We ran HSE06@PBE on SrPb2Zr3O9 (Amm2) (on the lattice of CaPb2Zr3O9) and found that its calculated smallest direct gap is 4.522 eV.

When AlInGa4P4As2 (Cm) is calculated with hybrid DFT (HSE06), the calculated smallest direct gap is 2.144 eV.

We ran HSE06@PBE on high quartz (SiO$_{2}$) and found that its calculated smallest direct gap is 7.644 eV. Experiment gives SiO2 (P42/mnm) an optical gap of 8.75 eV (single crystal, 290 K, optical absorption threshold).

We ran LAK on ScBiAu$_{2}$O$_{4}$ (P-3m1, trigonal) ((0001) plane strained biaxially by -0.75%) and found that its calculated smallest direct gap is 2.322 eV.

We ran PBEsol+D3(BJ) on SnPbI$_{6}$ (R3, rhombohedral) and found that its calculated smallest direct gap is 0.635 eV.

We ran r2SCAN+rVV10 on ordered Si$_{0.5}$Ge$_{0.5}$F$_{4}$ (C2/m, monoclinic) (remark: doubtful: it relaxed to a cell whose proportions differ from the given one's by over 8%) and found that its calculated smallest direct gap is 5.769 eV.

When ordered Ge$_{0.25}$Si$_{0.75}$ (P2/m, monoclinic) ((001) plane strained biaxially by +0.8%) is calculated with DFT (PBEsol), the calculated smallest direct gap is 0.256 eV.

When InAl3O6 (R3) is calculated with PBE+D3(BJ), the calculated smallest direct gap is 3.814 eV.